Simulation summary

Sc5Zr5N4 (P-3m1) by PBEsol -> calculated energy band gap 0.0 eV
trigonal NiCo2Ta3Te6 (0001) surface (P31m, #157) by r²SCAN+rVV10 -> specific surface energy 0.2 J/m2
orthorhombic RuOsSi4 (Cmce, #64) by r2SCAN -> theoretical density 7.96 g/cm³, energy above the lowest-energy combination of other phases 1 meV atom⁻¹
trigonal Zr5Hg4C4 (0001) surface (P-3m1, #164) by r2SCAN -> specific surface energy 0.4 J/m2
Al2SF4 (P42/n) by DD-r²SCANH -> calculated energy band gap 7.5 eV
hexagonal NbMoNi6 (10-10) surface (P-6m2, #187), spin polarisation off by r2SCAN -> specific surface energy 2.3 J/m2
SrRuO3 (C2221) by r2SCAN -> volume 13 A^3/atom; vs expt.: SrRuO3 (Pnma): volume = 12.08 Å³/atom (diffraction)
rhombohedral LuSc3O6 (R3, #146) by r2SCAN -> magnetization M 0.0 μB/atom
orthorhombic La2NpO6 (Fddd, #70) by HSE06 -> calculated energy band gap 2.5 eV
tetragonal Na2LiPd2 (001) surface (I4/mmm, #139) by RPBE -> H adsorption energy (RPBE) 0.04 eV, E_ads of CO (RPBE) -0.14 eV, H adsorption energy minus CO adsorption energy (RPBE) 0.18 eV
Li2HgSnSe4 (Pmn21) by r²SCAN+rVV10 -> volume 26 A^3/atom
trigonal SiC (P-3m1, #164) by r2SCAN -> enthalpy of formation -0.2 eV/atom; vs expt.: SiC (phase not stated): formation enthalpy = -65.3 kJ/mol (298 K)